DFT (r2SCAN) predicts that trigonal Ba3ScTe2O9 (P-3m1, trigonal) has a V/N of 14.9 A^3/atom.
r2SCAN+U+rVV10 gives rhombohedral Rb6MnI8 (rubidium manganese iodide) (R-3, rhombohedral) a Mn-site μ_spin magnitude (incl. SOC) of 4.67 Bohr magnetons and a net spin magnetisation including spin-orbit coupling of 5.00 μB per formula unit.
DFT (r2SCAN) gives orthorhombic Nb-Rh compound Nb5Rh (Cmmm, orthorhombic) a hyperbolic window width of 0.00 eV and an average interband dielectric loss factor ε″ over the 800–2500 nm band of 65.
DFT (r2SCAN) gives tetragonal Cs2KPa2O7 (cesium potassium protactinium oxide) (I4/mmm, tetragonal) a resistivity × MFP, worst axis of 190 ×10⁻¹⁶ Ω m² and a spin polarization of the current of -48 %.
r2SCAN+rVV10 gives monoclinic RbHfSe2F (P2_1/m, monoclinic) a calculated bandgap of 1.70 eV.
DFT (r2SCAN) predicts that Ba3Mg2Ag2Au4 (P-3m1) has a reflectivity at 450 nm of 66 %, a reflectivity at 550 nm of 63 %, a reflectivity at 633 nm of 62 % and a reflectivity at 650 nm of 62 %.
r2SCAN+U predicts that triclinic Ca2CrF8 (calcium chromium fluoride) (P-1, triclinic) has a principal EFG component V_zz at the Ca site of 2.43 ×10²¹ V/m², an asymmetry parameter η of the Ca EFG tensor of 0.31, a Ca NQCC (absolute value) of 2.40 MHz, a Ca NQR frequency ν_NQR (highest line) of 0.509 MHz, a principal EFG component V_zz at the Cr site of -8.99 ×10²¹ V/m² and an asymmetry parameter η of the Cr EFG tensor of 0.84.
r2SCAN+U predicts that orthorhombic KNi(SO4)F (Pna2_1, orthorhombic) has an energy separation to the next valence band of the same spin of 0.00 eV.
r2SCAN+rVV10 predicts that orthorhombic NaSrAs (sodium strontium arsenide) (Pnma, orthorhombic) has a calculated minimum direct band gap of 1.59 eV.
Experiment gives BaAgAs (P63/mmc) a volume of 27.32 Å³/atom (diffraction). r2SCAN+rVV10 predicts that hexagonal BaAgAs (barium silver arsenide) (P-6m2, hexagonal) has a V/N of 27.3 A^3/atom.
DFT (r2SCAN) predicts that monoclinic Na3Cd2IrO6 (sodium cadmium iridium oxide) (C2/m, monoclinic) has a G-modulus of 46.7 GPa, an E of 120 GPa, a Poisson's ratio (μ) of 0.28, a density of 6.53 g cm⁻³, a K of 90.3 GPa and a universal anisotropy of 0.29.
DFT (r2SCAN) gives monoclinic Gd2WO6 (gadolinium tungsten oxide) (P2/c, monoclinic) a nearest-neighbour W–O distance of 1.84 angstrom and a nearest-neighbour Gd–O distance of 2.27 angstrom.
DFT (r2SCAN) gives Tl2Ti2O7 (C2/m) a m*_DOS (electrons) of 0.91 m_e, an effective density of states in the conduction band at room temperature of 2.2e+19 cm^-3, an E_CB2 − E_CB1 of 0.98 eV, an effective mass of a hole (m*_h) of 1.8 m_e, a valence-band density-of-states effective mass of 3.2 m_e and an effective density of states for holes at room temperature of 1.4e+20 cm^-3.
r2SCAN+U gives BaCrP2O7 (P-1) an occupation n_2p per O atom of 5.0 and a normalized first moment of the occupied O 2p projected density of states about the VBM of -4.98 eV.
DFT (r2SCAN) predicts that tetragonal Ir-Hf-Ga compound Ir2HfGa (P4/mmm, tetragonal) has a CIE 1976 lightness of 72, a CIE a* of 3, a CIELAB b* of -3 and a chroma C* of 4.
DFT (r2SCAN) gives NbNi3Pt4 (I4/mmm) a calculated bandgap of 0.00 eV.
DFT (r2SCAN) gives BaPtZn (Pnma) a principal EFG component V_zz at the Ba site of 1.55 ×10²¹ V/m², an asymmetry parameter η of the Ba EFG tensor of 0.42, a Ba NQCC (absolute value) of 8.86 MHz, a Ba NQR frequency ν_NQR (highest line) of 4.56 MHz, a principal EFG component V_zz at the Zn site of 5.28 ×10²¹ V/m² and an asymmetry parameter η of the Zn EFG tensor of 0.43.
r2SCAN+rVV10 gives trigonal NaTlZrBr6 (sodium thallium zirconium bromide) (P-31c, trigonal) a ΔE_f of -1.49 eV/atom.
DFT (r2SCAN) predicts that Ga2Al2Sb2O9 (Pbam) has a stiffness coefficient c11 of 180 GPa, a stiffness coefficient c12 of 91.8 GPa, a stiffness coefficient c13 of 66.0 GPa, a stiffness coefficient c22 of 179 GPa, a stiffness coefficient c23 of 77.8 GPa and a stiffness coefficient c33 of 253 GPa.
DFT (r2SCAN) predicts that Mg5I2O12 (P1) has an energy above the convex hull of 0.0 meV/atom, a cohesive energy of 4.13 eV/atom, a density of 4.61 g cm⁻³ and a DFT+SOC formation energy of -1.740 eV/atom.
DFT (r2SCAN) predicts that monoclinic Cu2HfTe2Se (C2/m, monoclinic) has an average QTAIM atomic volume of Cu of 14.9 Å3, an average QTAIM atomic volume of Hf of 14.3 Å3, an average QTAIM atomic volume of Te of 34.1 Å3 and an average QTAIM atomic volume of Se of 27.1 Å3.
DFT (r2SCAN) predicts that Cu17Mg7O24 (Pmm2) has an electron effective mass m* of 3.80 m_e.
DFT (r2SCAN) gives half-Heusler ErPtBi a V/N of 24.5 A^3/atom.
r2SCAN+U gives Na2InVF8 (Cmmm) a m*_h,a of 29 m_e and an effective mass of holes in the b direction of 45 m_e.